{"formula": "orthorhombic Tl2CdInCl5", "sg": "Immm", "xc": "DFT-HSE06", "calculated E_g (direct) [eV]": 4.18, "calculated band gap including spin-orbit coupling [eV]": 3.82, "calculated lowest direct bandgap including spin-orbit interaction [eV]": 4.08}
{"formula": "orthorhombic Na3LiF4", "sg": "Cmmm", "xc": "DFT-HSE06", "calculated E_g (direct) [eV]": 9.01, "calculated band gap including spin-orbit coupling [eV]": 8.99}
{"formula": "AgAlSnSe4", "sg": "Imma", "xc": "DFT-r2SCAN", "calculated E_g (direct) [eV]": 0.39, "calculated band gap including spin-orbit coupling [eV]": 0.29, "experiment": "AgAlSnSe4 (tetragonal): band gap 1.85 eV"}
{"formula": "monoclinic Th(C2O4)2·2H2O", "sg": "C2/c", "xc": "DFT-HSE06", "calculated E_g (direct) [eV]": 5.21, "calculated band gap including spin-orbit coupling [eV]": 5.16, "calculated lowest direct bandgap including spin-orbit interaction [eV]": 5.19}
{"formula": "K3AgF7", "sg": "Cm", "xc": "DFT-HSE06", "calculated E_g (direct) [eV]": 2.09}
{"formula": "orthorhombic GdSeCl", "sg": "Pmmn", "xc": "DFT-HSE06", "calculated E_g (direct) [eV]": 3.35}
{"formula": "monoclinic C11H14N4O9", "sg": "P2_1", "xc": "r2SCAN+rVV10", "calculated E_g (direct) [eV]": 2.35}
{"formula": "tetragonal Mg2HgZnSe4", "sg": "I-42m", "xc": "GW (G0W0@r2SCAN)", "calculated E_g (direct) [eV]": 2.55, "quasiparticle residue at the top of the valence band": 0.77, "quasiparticle residue at the bottom of the conduction band": 0.80, "calculated band gap including spin-orbit coupling [eV]": 2.44, "calculated lowest direct bandgap including spin-orbit interaction [eV]": 2.44}
{"formula": "Eu2Mo4O15", "sg": "P-1", "xc": "DFT-r2SCAN", "calculated E_g (direct) [eV]": 0.41}
{"formula": "rhombohedral La2(CN2)3", "sg": "R-3c", "xc": "DFT-HSE06", "calculated E_g (direct) [eV]": 5.00, "calculated band gap including spin-orbit coupling [eV]": 4.95}
{"formula": "monoclinic Sr2WO5", "sg": "C2/c", "xc": "GW (G0W0@r2SCAN)", "calculated E_g (direct) [eV]": 4.67, "quasiparticle residue at the top of the valence band": 0.74, "quasiparticle residue at the bottom of the conduction band": 0.79, "calculated band gap including spin-orbit coupling [eV]": 4.32, "calculated lowest direct bandgap including spin-orbit interaction [eV]": 4.62, "experiment": "Sr2WO5 (Pna21): band gap 4.0 eV (powder, UV-vis diffuse reflectance)"}
{"formula": "triclinic SmPSe4", "sg": "P-1", "xc": "r2SCAN+rVV10", "remark": "4f levels left out", "calculated E_g (direct) [eV]": 1.51}
{"formula": "monoclinic thallium gallium diselenide", "xc": "DFT-HSE06", "calculated E_g (direct) [eV]": 1.91, "calculated band gap including spin-orbit coupling [eV]": 1.58, "calculated lowest direct bandgap including spin-orbit interaction [eV]": 1.67, "experiment": "band gap 1.95 eV (monoclinic, indirect)"}
{"formula": "triclinic C14H10N8S2", "sg": "P-1", "xc": "r2SCAN+rVV10", "calculated E_g (direct) [eV]": 3.06}
{"formula": "orthorhombic RbCeScSe5", "sg": "Cmcm", "xc": "r2SCAN+rVV10", "calculated E_g (direct) [eV]": 0.66}
{"formula": "orthorhombic Ba5As2OSe", "sg": "Cmc2_1", "xc": "DFT-HSE06", "calculated E_g (direct) [eV]": 1.14, "calculated band gap including spin-orbit coupling [eV]": 1.09}